DFT results

When tetragonal AlInSb2 [No. 115] (-0.5% uniaxial strain along [100]) is calculated with GW (G0W0@LDA), the calculated band gap is 0.96 eV.

When monoclinic CdO6SnZn4 [No. 8] is calculated with SevenNet-l3i5 (machine-learned potential), the Voigt–Reuss–Hill shear modulus is 20.26 GPa, the VRH Young's modulus is 56.84 GPa, the Voigt-Reuss-Hill Poisson ratio ν_VRH is 0.403, the polycrystalline longitudinal elastic wave velocity vl is 4.639 km/s, the vt (polycrystal) is 1.871 km/s and the Debye characteristic temperature from elastic data is 261.3 K.

In the lab, PbSnO3 (Fd-3m) shows a band gap of 2.8 eV (powder, UV-vis diffuse reflectance). We ran GW (G0W0@PBE) on cubic perovskite lead metastannate and found that its calculated lowest direct bandgap is 3.280 eV.

We ran HSE06 hybrid DFT on cubic CaO6SrTiZr [No. 216] and found that its calculated band gap is 3.96 eV.